Computed values

When an Y_Hf center in HfNb2C2 in #12 (1 in 7) is calculated with vdW-DF3-opt2, the electronic DOS in a window of about ±0.4 eV centered on the Fermi energy is 0.365 states/eV per atom.
When a Ni7GaAs2(100) slab in #139 (5.4 Å film) is calculated with BEEF-vdW (remark: doubtful: the cells may differ in a second way, such as a distortion that only some of them made, so their differences needn't come from the stated change), the electronic DOS in a window of about ±0.2 eV centered on the Fermi energy is 0.737 states/eV per atom.
We ran r2SCAN-L on ordered Hf1.5Zr1.5Co2Si3 in #38 and found that its electronic DOS in a window of about ±0.4 eV centered on the Fermi energy is 0.735 states/eV per atom.
When ilmenite-type ZnSiO3 in R-3 is calculated with DFT-r2SCAN, the calculated largest spacing between adjacent energy levels near the Fermi level is 4.722 eV and the calculated energy gap between occupied and unoccupied states is 4.722 eV.
We ran DFT-HSE06 on a neutral Ti vacancy (15-fold site) in Ti3GeN in Cmcm (30-atom cell) and found that its electronic DOS in a window of about ±0.4 eV centered on the Fermi energy is 0.439 states/eV per atom.
We ran vdW-DF2 on a (100) thin film of ZrMo4 (about 7 Å thick ({210} on the underlying cubic axes), with W for the outermost Mo) and found that its electronic DOS in a window of about ±0.2 eV centered on the Fermi energy is 0.917 states/eV per atom.
When wurtzite CdTe in P63mc is calculated with HSE03, the calculated largest spacing between adjacent energy levels near the Fermi level is 1.396 eV and the calculated energy gap between occupied and unoccupied states is 1.396 eV. As measured, CdTe (P63mc) has a band gap of 1.47 eV (film, UV-Vis absorption).
We ran DFT-PBEsol on a neutral Vac_Al center (next to 8 Al, 1 Mo, 1 Ti and 2 W) in TiWMoAl9 in #42 (36-atom cell, from the pure elements) and found that its E_form is 1.01 eV.
We ran GFN1-xTB (tight binding) on TaW3S4Se4 in #25 and found that its electronic DOS in a window of about ±0.4 eV centered on the Fermi energy is 0.363 states/eV per atom.
When LaYAg2O2 in #74 is calculated with DFT-PBEsol, the electronic DOS in a window of about ±0.4 eV centered on the Fermi energy is 0.224 states/eV per atom and the alloy formation enthalpy from the P4/nmm parent compounds LaAgO and YAgO is 4.09 meV per atom.
When Ru3CoNiAl5 in P4mm is calculated with DFT-r2SCAN, the electronic DOS in a window of about ±0.4 eV centered on the Fermi energy is 0.531 states/eV per atom.
When Ge3Si2C3 in #42 is calculated with DFT-HSE06, the calculated largest spacing between adjacent energy levels near the Fermi level is 0.869 eV and the calculated energy gap between occupied and unoccupied states is 0.869 eV.